DFT results

When cubic spinel cadmium chromite is calculated with HSEsol, the static relative permittivity is 9.6.
When hexagonal Gd5Si3 (space group P6_3/mcm, No. 193) is calculated with revPBE+D3, the mean atomic volume is 24.0 Å³/atom. In the lab, Gd5Si3 (P63/mcm) shows a volume of 25.19 Å³/atom (diffraction).